[DFT-r2SCAN] calcium nitride (space group R3̄c), (101̄0) slab, d_slab = 5.3 Å: surface formation energy = 1.3 J m-2
[DFT-HSE06] perovskite SrHfS3 (space group Pnma), (100) surface, 3.5 Å film: mean nearest-neighbour distance = 2.530 Å, separation of the film's two opposite outermost atomic planes = 2.307 Å, min. internuclear distance = 2.393 Å
[r2SCAN+rVV10] MnCoNiSe3 (space group P21/m) (remark: doubtful): net magnetization = 0.7 μ_B/atom
[DFT-r2SCAN] Hg3Zn4Te7 (space group Cm), Ga substituting for Zn (site 3 of 4), 12.5% Ga: a = 19.57 Å, unit-cell edge length b = 4.476 Å, unit cell dimension c = 10.96 Å, avg. dopant–NN distance (4 neighbors) = 2.738 Å, relative change in volume per atom = 1.377 %
[EAM (force field)] W₈Ta₂Ti (space group C2/m): bulk modulus B_0 = 254 GPa
[DFT-r2SCAN] Zn₈LaMg₄ (space group C2/m), Li-for-Mg substitution (Li_Mg), 1 out of 8: DOS within ~0.4 eV of E_F = 0.287 states/eV per atom
[DFT-r2SCAN] Ga₂GeTe (space group I4̄2d), (110) slab, d_slab = 8.4 Å: ionization potential (IP) = 4.9 eV
[vdW-DF-cx] Pt₂TiHfSe₈ (space group P2/m), neutral Pt vacancy (V_Pt) (site 1 of 2), 24-atom supercell: DOS within ~0.4 eV of E_F = 0.395 states/eV per atom
[DFT-HSE06] Sr2ZnNAs (space group P21/m), (010) surface, 6.0 Å film: mean nearest-neighbour distance = 2.277 Å, separation of the film's two opposite outermost atomic planes = 5.307 Å, min. internuclear distance = 1.835 Å
[HSE06+D3(BJ)] ScSb₃Se₆ (space group Cm), neutral Sb vacancy (V_Sb) (site 2 of 3), 30-atom supercell (remark: doubtful: a missing or small moment may come from starting with too little spin, or none): calculated max. energy gap near E_F = 0.725 eV, calculated energy separation between the highest filled and lowest empty states = 0.000 eV
[DFT (LDA)] IrCs₂Cl₄Br₂ (space group I4/mmm), (100) slab, d_slab = 14.8 Å (remark: doubtful: it includes the strain energy of another functional's geometry): surface formation energy = 0.2 J m-2
[RS-DDH] tusionite (MnB₂SnO₆), neutral H interstitial (Hᵢ), 40-atom supercell: calculated energy separation between the highest filled and lowest empty states = 2.097 eV, total spin magnetic moment of the cell = 19 μB, highest spin magnetic moment among all atomic sites = 4.610 μB
[PET-MAD-S 1.6 (machine-learned potential)] LiNbO3-type ReLiO₃, neutral Li antisite on the Re site (Li_Re), supercell size: 40 atoms, reference: pure elements: E_f = -2.1 eV
[TM] InRh₂Ta₂ (space group I4/mmm), (101) slab, d_slab = 9.3 Å: DOS within ~0.2 eV of E_F = 0.862 states/eV per atom
[HSE12] BeGeN2 (space group I-42d), (110) surface, 8.9 Å film: calculated E_g (direct) = 3.881 eV [measured: bulk BeGeN2 (Pmc21): band gap = 4.9 eV (powder, diffuse reflectance)]
[DFT-r2SCAN] Cu₆Au₅Ni (space group Cmmm), (010) slab, d_slab = 11.7 Å: electron work function = 4.8 eV